Calculated properties

tetragonal HfSi$_{5}$N$_{8}$ [I$\bar{4}$] by DFT (PBE) → calculated lowest direct bandgap 3.357 eV
rhombohedral Zn$_{6}$HgTe$_{7}$ [R3m] by r²SCAN+D3(BJ) → hole effective mass m$_{h}$* harmonically averaged over directions 0.272 m_0
SOD-magnesia by DFT (PBEsol) → static dielectric constant κ 4.6 [experiment: MgO (cubic, Fm-3m): static permittivity 9.65 (298 K)]
tetragonal cobalt [I4/mmm] by DFT-LDA → average volume per atom 10.2 Å³/atom [experiment: Co (Fm-3m): volume 11.13 Å³/atom (diffraction)]
monoclinic TiTaSi$_{4}$ [Pm] by PET-OMat-S (machine-learned potential) → total energy minus that of the P21/m configuration in which 67% of pairs are unlike 1.557 meV/atom
trigonal Ga$_{4}$PAsSb$_{2}$ [P3m1], keeping the In$_{4}$PAsSb$_{2}$ lattice by PET-MAD-S 1.6 (machine-learned potential) → elastic stiffness constant C$_{44}$ 24.70 GPa, Poisson's ratio (Hill) 0.084, longitudinal sound velocity v$_{l}$ (polycrystalline) 3.719 km/s, transverse acoustic velocity v$_{T}$ in polycrystalline form 2.507 km/s, Debye temperature Θ$_{D}$ from the average sound velocity 259.8 K
geikielite (magnesium metatitanate) [R$\bar{3}$] by DFT (PBE) → calculated lowest direct bandgap 3.602 eV [experiment: band gap 3.7 eV (298 K)]
cubic MgMn [Pm$\bar{3}$m], keeping the LiMg lattice by DFT (PBEsol) (remark: without LO-TO splitting) → ω$_{max}$(Γ) 215 1/cm
rhombohedral TeSO$_{6}$ [R$\bar{3}$] by HSE06@PBE → calculated lowest direct bandgap 2.917 eV
Nb2Se8I [I422] by DFT (PBE) → calculated E$_{g}$ 0.00 eV
tetragonal SnPbSe$_{2}$ [P4/mmm] by PET-OMat-S (machine-learned potential) → average volume per atom 29.0 Å³/atom
rhombohedral LiCuH$_{2}$ [R$\bar{3}$m], relaxed from R$\bar{3}$m by DFT (PBE) → average volume per atom 8.9 Å³/atom
CoPtSi2 [P21] by DFT (PBE) → ΔH$_{f}$ -0.43 eV/atom
InGa4As5 [I-4] by revTPSS → ΔH$_{f}$ -0.28 eV/atom
cubic Ti$_{3}$Ag [Pm$\bar{3}$m] by DFT (PBE) → DOS within ~0.2 eV of E$_{F}$ 1.696 states/eV per atom, average band velocity magnitude at E$_{F}$ 1.681 10⁵ m/s, spin polarization near the Fermi level -14.49 %, highest spin moment of any atom 0.227 μB
orthorhombic NbW$_{2}$MoS$_{8}$ [Imm2], -3% uniaxial strain parallel to [001] by PBE+D3(BJ) → length of lattice vector a 3.216 angstrom, lattice parameter b 23.98 angstrom, c 5.363 angstrom, mass density 6.528 g/cm3, average nearest-neighbor distance 2.395 angstrom, shortest center-to-vertex distance in the W coordination polyhedron 2.390 angstrom
InCr$_{3}$O$_{4}$Cl$_{4}$, freestanding sheet by DFT (PBEsol) → conduction-band effective mass 0.89 m_0
Co5Cu [P-3m1], -0.8% biaxial strain in the (0001) plane by DFT (PBE) → magnetization M 1.35 Bohr magnetons per atom
Fe2Pt3Pd3 [P4mm] by DFT (PBEsol) → magnetization M 1.05 Bohr magnetons per atom
orthorhombic Ru$_{5}$Co$_{3}$Al$_{8}$ [Pmmm] by PET-OMat-S (machine-learned potential) → Hill-averaged shear modulus G$_{H}$ 100.1 GPa, Young's modulus (Voigt–Reuss–Hill average) 254.2 GPa, Poisson's ratio (Hill) 0.270, longitudinal sound velocity v$_{l}$ (polycrystalline) 6.631 km/s, transverse acoustic velocity v$_{T}$ in polycrystalline form 3.722 km/s, Debye temperature Θ$_{D}$ from the average sound velocity 525.8 K
rhombohedral Cd$_{2}$STe [R$\bar{3}$m] by PET-OMAD-S (machine-learned potential) → Hill-averaged shear modulus G$_{H}$ 23.07 GPa, Young's modulus (Voigt–Reuss–Hill average) 61.74 GPa, elastic stiffness constant C$_{11}$ 88.60 GPa, elastic stiffness constant C$_{12}$ 44.56 GPa, elastic stiffness constant C$_{13}$ 54.24 GPa, elastic stiffness constant C$_{33}$ 91.04 GPa
ZrTi3S8 [C222], -0.5% biaxial strain in the (001) plane by MACE-MPA-0 (machine-learned potential) → total energy per atom referenced to zero strain 0.212 meV/atom, half-trace of the in-plane stress tensor (compression negative) -0.323 GPa
orthorhombic Sc$_{3}$Al$_{2}$N$_{5}$ [Immm], [100]–[001] shear strain: +3% by DFT (PBE) → calculated lowest direct bandgap 1.123 eV
hexagonal gallium(III) phosphide [P6$_{3}$mc], keeping the InP lattice by GFN1-xTB (tight binding) → Hill-averaged shear modulus G$_{H}$ 28.49 GPa, Young's modulus (Voigt–Reuss–Hill average) 64.56 GPa, elastic stiffness constant C$_{11}$ 71.15 GPa, elastic stiffness constant C$_{12}$ 11.96 GPa, elastic stiffness constant C$_{13}$ 7.18 GPa, elastic stiffness constant C$_{33}$ 69.23 GPa [experiment: unstrained GaP (F-43m): shear modulus 56.5 GPa, Young's modulus 142 GPa]